| Compound | Space group | Case | experimental value | Theory | Remark | Average volume per atom [Å³ per atom] |
|---|---|---|---|---|---|---|
| CdHgCo4O8 | F-43m, #216 | - | - | CHGNet 0.3.0 (machine-learned potential) | - | 11 |
| GaTaCGe | P3m1, #156 | ε_biax = +1% in the (0001) plane | - | SevenNet-0 (machine-learned potential) | doubtful: it relaxed to a cell whose proportions differ from the given one's by over 8% | 17 |
| sulvanite-type Cu3TaSe4 | - | +1.6% uniaxial deformation along [111] | - | DFT (PBEsol) | - | 22 |
| ordered Cd0.5Zn0.5Se | P3m1, #156 | - | - | DFT (PBEsol) | - | 25 |
| Sb2ScAlO6 | C2/m, #12 | - | - | DFT (PBEsol) | - | 12 |
| Mn2CoNiGe2 | P-6m2, #187 | ε_biax = -0.5% in the (0001) plane | - | rev-vdW-DF2 | - | 12 |
| α-BiFeO3 | - | ε_biax = +1% in the (0001) plane | unstrained BiFeO3 (R3c): volume 12.47 Å³/atom (295 K, diffraction) | MACE-MPA-0 (machine-learned potential) | - | 13 |
| Pb2SeTe | P-4m2 | - | - | DFT (PBE) | - | 45 |
| MoW3S2Se6 | Pm, #6 | - | - | GFN1-xTB (tight binding) | - | 18 |
| PdCuP | P-62m | - | - | PET-OMat-S (machine-learned potential) | - | 14 |
| LuInGaAlO6 | Cm, #8 | +2.4% uniaxial deformation along [010] | - | DFT (PBE) | - | 12 |
| MnCo7 | P4/mmm | -2.4% biaxial strain in the (001) plane | - | MEAM (force field) | - | 11 |
| MoWS4 | P-6m2 | - | - | PBE+D3(BJ) | - | 17 |
| Pd3Ni4Ge4Si | I4mm, #107 | ε_biax = -1% in the (001) plane | - | DFT (r2SCAN) | - | 14 |
| LiCu2SbI6 | P4/m, #83 | - | - | DFT (PBE) | doubtful | 38 |
| NaGa4 | I4/mmm, #139 | +1% uniaxial deformation along [001] | unstrained NaGa4 (I4/mmm): volume 20.17 Å³/atom (diffraction) | DFT (r2SCAN) | - | 20 |